Simulation summary

DFT (r2SCAN) run on Y6ScAlN8 in No. 166 finished: atomic volume = 13.5 Å³ per atom
PET-OMat-S (machine-learned potential) run on LaNi2Ge2 in No. 139, uniaxial strain ∥ [001]: +0.5% finished: atomic volume = 17.5 Å³ per atom
DFT (PBEsol) run on lead iron tantalate (Pb2FeTaO6) in No. 225, uniaxial strain ∥ [111]: +3% (remark: not the ground state) finished: atomic volume = 12.8 Å³ per atom
PET-OMat-S (machine-learned potential) run on ZnS in P63mc finished: atomic volume = 20.2 Å³ per atom; vs lab value: volume = 19.78 Å³/atom (16-layer polytype, diffraction)
MACE-MPA-0 (machine-learned potential) run on Nb2AsP in No. 7 finished: atomic volume = 16.5 Å³ per atom
DFT (LDA) run on TaPtSe4 in C2/m finished: atomic volume = 21.4 Å³ per atom
DFT (PBE) run on Pd3HgCd3Sn in Pm, -1% biaxial strain in the (100) plane finished: atomic volume = 18.9 Å³ per atom
DFT (PBE) run on GeSn2N4 in No. 11, +3% equibiaxial strain in (001) finished: atomic volume = 16.1 Å³ per atom